First-principles data

orthorhombic Co₃NiSi₈ in Cmmm (+2% [100] uniaxial strain) was studied in GFN1-xTB (tight binding), where its volume equals 14.0 Å³/atom.
VMoN2 in P-3m1 (P-3m1 order with 12% unlike pairs) was studied in PET-MAD-S 1.6 (machine-learned potential), where its volume equals 9.3 Å³/atom.
Experiment gives InN (P63mc) a volume of 15.39 Å³/atom (diffraction). Within PBE, wurtzite InN in P63mc is found to have a volume of 16.1 Å³/atom.
Within MACE-MPA-0 (machine-learned potential), tetragonal ordered W₀.₅Mo₀.₅O₃ in P4mm is found to have a volume of 14.6 Å³/atom.